RuCo$_{2}$Si$_{2}$ (No. 139) / r²SCAN / unit cell dimension a: 3.480 Å / c: 9.994 Å / D$_{calc}$: 7.547 g/cm^3 / average nearest-neighbor distance: 2.302 Å / shortest Co–X distance (X in the first shell): 2.198 Å / largest Co–ligand distance in the first coordination shell: 2.461 Å
ScHfSbO6 (P312) / SevenNet-0+D3(BJ) (machine-learned potential) / elastic modulus C$_{44}$: 82.46 GPa / Hill-averaged Poisson ratio: 0.288 / aggregate compressional wave velocity V$_{P}$: 6.120 km s⁻¹ / transverse wave speed c$_{T}$ in a polycrystalline solid: 3.341 km s⁻¹ / elastic Debye temperature θ$_{D}$: 482.9 K
ordered W$_{0.5}$Mo$_{0.5}$Se$_{2}$ (No. 8) / PBEsol+DMFT / largest screened d-shell local moment in the paramagnetic phase: 0.000 Bohr magnetons / largest instantaneous d-electron local moment: 1.749 Bohr magnetons
YPt2Pd (P4/mmm) / HSE06 / V/N: 17 Å3/atom
Pb$_{2}$ZrS$_{5}$Se (No. 156) / r²SCAN+rVV10 / calculated energy band gap: 0.2 eV
HfCu4Al3 (P4/mmm) / LDA / V/N: 13 Å3/atom
GaCdSbSe (No. 160), on the lattice of CdGaAsSe / PET-OMat-S (machine-learned potential) / frequency of the lowest Γ-point optical mode (negative values denote imaginary frequencies): 20.27 cm-1
SrNiGe (P4/nmm) / MACE-MPA-0 (machine-learned potential) / frequency of the lowest Γ-point optical mode (negative values denote imaginary frequencies): 34.33 cm-1
NbTa$_{2}$C$_{3}$ (No. 129) / r²SCAN / DOS near E$_{F}$ (about ±0.4 eV): 0.293 states/eV per atom
Ga$_{2}$Ca$_{2}$SrAs$_{4}$ (No. 12) / HISS / V/N: 27 Å3/atom
chalcopyrite CdSiAs$_{2}$ (No. 122), +1% biaxial strain in the (100) plane / HISS / calculated smallest direct gap: 1.902 eV / strain-induced change in total energy: 1.639 meV per atom / average in-plane stress (tensile positive): 1.101 GPa; vs lab value: unstrained CdSiAs2 (I-42d): band gap = 1.55 eV
Co$_{2}$ZrGe (No. 71) / PBEsol / net spin moment: 0.5 μB/atom
H$_{2}$SeCl (No. 1) / r²SCAN+D3(BJ) (remark: without LO-TO splitting) / highest-frequency Γ mode without LO–TO splitting: 2480 cm-1
Zn$_{2}$Hg$_{2}$MgS$_{5}$ (No. 44) / PET-OMAD-S (machine-learned potential) / heat of formation: -0.7 eV atom⁻¹
BeRbP (No. 194) / TPSS / calculated energy band gap: 0.9 eV
MgCaSi (No. 216) / PBEsol+D3(BJ)+SOC / directional harmonic mean hole mass ⟨1/m$_{h}$*⟩⁻¹: 1.082 m_0
chalcostibite CuSbS$_{2}$, at 8 GPa / sX-LDA / calculated smallest direct gap: 1.833 eV; vs lab value: CuSbS2 (Pnma) at ambient pressure: smallest direct gap = 1.6 eV (300 K, optical absorption)
AlAuF$_{6}$ (No. 148) / r²SCAN+D3(BJ)-ATM / heat of formation: -2.3 eV atom⁻¹
Cu$_{2}$GeSSe$_{2}$ (No. 36) / r²SCAN / heat of formation: -0.3 eV atom⁻¹
Sc$_{3}$Rb$_{3}$TeSe$_{5}$ (No. 8) / r²SCAN / average bond length from Te to its 3 closest atoms: 2.945 Å / average bond length from Se to its 3 closest atoms: 2.755 Å
AgTi (No. 51) / r²SCAN / unit cell dimension a: 4.659 Å / length of lattice vector b: 2.905 Å / c: 5.069 Å / D$_{calc}$: 7.537 g/cm^3 / average nearest-neighbor distance: 2.864 Å / shortest Ag–X distance (X in the first shell): 2.858 Å
Al$_{2}$In$_{4}$PAs$_{5}$ (No. 156) / PBEsol / calculated smallest direct gap: 0.247 eV
GaPtCoTi (No. 119), at 4 GPa / HSE06 / V/N: 13 Å3/atom
InHf$_{2}$N (No. 166) / r²SCAN / electrical resistivity at 300 K: 24 μΩ-cm